| Crystal | Symmetry | System | Method | Result | lab value |
|---|---|---|---|---|---|
| Np2Ir3Zn | R-3m, no. 166 | - | r2SCAN meta-GGA | width of hyperbolic range 0.00 eV; mean interband ε2 from 800 to 2500 nm 51 | - |
| C3H11ClNOP | P-1, no. 2 | - | r2SCAN+rVV10 | elastic constant (C11) 32.7 GPa; elastic constant (C12) 11.9 GPa; elastic constant (C13) 14.5 GPa; elastic constant (C22) 27.0 GPa; elastic constant (C23) 9.3 GPa; elastic constant (C33) 20.2 GPa | - |
| RhIrGe4 | C2/c, no. 15 | - | r2SCAN meta-GGA | elastic constant (C44) 23.1 GPa; elastic constant (C55) 23.0 GPa; elastic constant (C66) 16.2 GPa; elastic constant (C15) -2.0 GPa; elastic constant (C25) 1.8 GPa; elastic constant (C35) 0.3 GPa | - |
| Ca2Cu4AsP3 | P-4m2, no. 115 | - | r2SCAN meta-GGA | plasma frequency 4.67 eV; rms Fermi velocity 7.10 ×10⁵ m/s; resistivity times mean free path 17.1 ×10⁻¹⁶ Ω m²; lowest plasma frequency 2.10 eV; highest plasma frequency 5.52 eV; resistivity times mean free path along best axis 12.3 ×10⁻¹⁶ Ω m² | - |
| Y4CuAl | C2/c, no. 15 | - | r2SCAN meta-GGA | states at the Fermi level per eV per atom of its element (Y 4d) 0.96; states at the Fermi level per eV per atom of its element (Cu 3d) 0.083; states at the Fermi level per eV per atom of its element (Al 3p) 0.45 | - |
| TlAgNpBr6 | P-31c, no. 163 | - | r2SCAN+U | net magnetic moment 0.3 μB per atom | - |
| C12H30N2O7 | R3 | - | r2SCAN+rVV10 | distance to the next valence band 0.69 eV | - |
| β-Cr2P2O7 | - | - | r2SCAN+U | volume 12 Å³ per atom | Cr2P2O7 (C2/c): volume = 11.83 Å³/atom (140 K, diffraction) |
| Li3Mg2NpS6 | C2/m | 237Np Mössbauer spectrum | r2SCAN meta-GGA | isomer shift against NpAl2 (Np) -22 mm/s | - |
| C8H18N10S2 | P-1, no. 2 | - | r2SCAN+rVV10 | volume 9 Å³ per atom | volume = 9.44 Å³/atom (173 K, diffraction) |
| C10H8AuCl2N3O3 | C2/c, no. 15 | - | r2SCAN+rVV10 shifted to the HSE06 gap | theoretical onset above band gap 0.00 eV; onset of direct absorption at 10 per μm 4.35 eV; direct absorption at 589 nm 0.00 per μm; efficiency of an ideal solar cell 0.5 μm thick by direct absorption 4.1 % | - |
| Cs2PbMnCl6 | Fm-3m | - | r2SCAN+U+rVV10 | electrons per atom (filled shells, Cs 5p) 6.0; band centre from the valence band top (filled shells, Cs 5p) -7.21 eV; electrons per atom (filled shells, Pb 6s) 1.9; band centre from the valence band top (filled shells, Pb 6s) -6.33 eV; electrons per atom (filled shells, Pb 6p) 1.3; electrons per atom (filled shells, Mn 3d) 5.2 | - |